DFT results

MACE-MPA-0 (machine-learned potential) run on RbKCd2As2 (space group P-3m1) finished: single-crystal elastic constant C44 = 10.78 GPa, isotropic Poisson ratio (VRH) = 0.267, longitudinal wave velocity of the polycrystalline aggregate = 3.280 km s⁻¹, polycrystalline shear wave velocity = 1.849 km s⁻¹, Debye temperature derived from elastic moduli = 192.4 K
r2SCAN meta-GGA run on Ti2Zr3Hf3N8 (space group Cm), neutral nitrogen interstitial (N(i)), 48-atom host supercell finished: electronic DOS in a window of about ±0.4 eV centered on the Fermi energy = 0.324 states/eV per atom
evGW0@r2SCAN run on γ-H2CdO2 finished: computed widest band gap in the vicinity of the Fermi level = 3.879 eV, computed energy gap between occupied and unoccupied states = 3.879 eV; vs expt.: H2CdO2 (P-3m1): band gap 4.45 eV (nanostructure, 40 nm, optical absorption)
r2SCAN meta-GGA run on (10-11) AgCo2 surface (space group P-3m1), t_film = 6.7 Å finished: net magnetic moment μ = 1.3 μB/atom